crystal & symmetry & experimental value & method & result \\
\hline
InRhTiO5 & Pna21 & - & r²SCAN+U & calculated Eg^dir 1.67 eV \\
CaIrO3F & Pca21 & - & r²SCAN & calculated Eg^dir 0.56 eV \\
MgFeMoO4 & Imma & - & r²SCAN+U & calculated Eg^dir 1.74 eV \\
ZnTe & R3m & ZnTe (F-43m): band gap = 2.26 eV; ZnTe (zincblende, F-43m): density = 5.6 g/cm³ (300 K) & HSE06+D3 & calculated Eg^dir 2.45 eV; density ρ 5.82 g/cm^3; formation energy ΔEcp relative to the most competing phases 6 meV atom⁻¹ \\
arsenolite (arsenic trioxide) & - & band gap = 4.0 eV (senarmontite type), density = 3.865 g/cm³ (cubic) & HSE06+D3 & calculated Eg^dir 5.49 eV; density ρ 4.06 g/cm^3 \\
Sr2Zr2N2S3 & C2/m & - & HSE06 & calculated Eg^dir 3.23 eV; calculated band gap in the presence of spin-orbit coupling 2.78 eV \\
Mn2O(PO4) & C2/c & - & r²SCAN+U & calculated Eg^dir 0.53 eV \\
In2Sn2O5 & P21/c & - & r²SCAN+rVV10 & calculated Eg^dir 0.11 eV \\
NaGaCr4S8 & F-43m & - & HSE06 & calculated Eg^dir 2.21 eV \\
SiS2 (silicon disulfide) & R-3m & - & HSE06 & calculated Eg^dir 2.58 eV \\
Tl6Se2S & P31m & - & HSE06+D3 & calculated Eg^dir 1.34 eV; calculated band gap in the presence of spin-orbit coupling 0.86 eV; density ρ 8.93 g/cm^3; formation energy ΔEcp relative to the most competing phases 10 meV atom⁻¹ \\
OsBeSi & Pnma & - & HSE06 & calculated Eg^dir 1.55 eV; calculated band gap in the presence of spin-orbit coupling 1.23 eV \\
Ni2InAlO5 & P21 & - & HSE06 & calculated Eg^dir 3.38 eV; density ρ 5.93 g/cm^3 \\
AlP3O6N2 & C2 & - & HSE06 & calculated Eg^dir 6.96 eV \\
InGe3N5 & P212121 & - & r²SCAN & calculated Eg^dir 2.29 eV \\
Ba2MnF7 & C2/c & - & r²SCAN+U & calculated Eg^dir 1.76 eV \\
LiBa3Sc2GaAs2O5 & I-4m2 & - & r²SCANh & calculated Eg^dir 1.62 eV; density ρ 5.39 g/cm^3; formation energy ΔEcp relative to the most competing phases -2 meV atom⁻¹ \\
MgSnP2 & Pbam & - & HSE06 & calculated Eg^dir 1.40 eV; calculated band gap in the presence of spin-orbit coupling 1.39 eV \\
orthoferrite ytterbium ferrite & - & optical gap = 2.1 eV (orthorhombic) & HSE06 & calculated Eg^dir 3.62 eV \\
NiPtS2 & Pmna & - & r²SCAN+rVV10 & calculated Eg^dir 0.18 eV \\
Cs4(CN)Br3 & R3m & - & HSE06 & calculated Eg^dir 5.78 eV \\
BeAl2SiP4 & I-4 & - & HSE06 & calculated Eg^dir 1.98 eV \\
Ni10Co7Fe6Si7O40 & P1 & - & HSE06 & calculated Eg^dir 1.80 eV \\
Ba2ZnPdO4 & C2/c & - & HSE06 & calculated Eg^dir 2.86 eV \\
BeB2O4 & R-3 & - & GGA-PBEsol & calculated Eg^dir 7.48 eV \\
CuCoO2 & C2/m & - & r²SCAN+U & calculated Eg^dir 1.33 eV \\
SrCaFeNbO6 & C2/c & - & HSE06 & calculated Eg^dir 2.88 eV \\
γ-SnF2 & P41212 & - & r²SCAN+rVV10 & calculated Eg^dir 4.18 eV \\
CuInSn2SiN4 & Pc & - & r²SCAN+rVV10 & calculated Eg^dir 0.81 eV \\
CuCoInO4 & P-1 & - & r²SCAN+U & calculated Eg^dir 0.53 eV \\
MgAl2TeSe3 & R3m & - & HSE06 & calculated Eg^dir 1.98 eV \\
Fr4SrCdTe4 & I222 & - & HSE06 & calculated Eg^dir 2.66 eV \\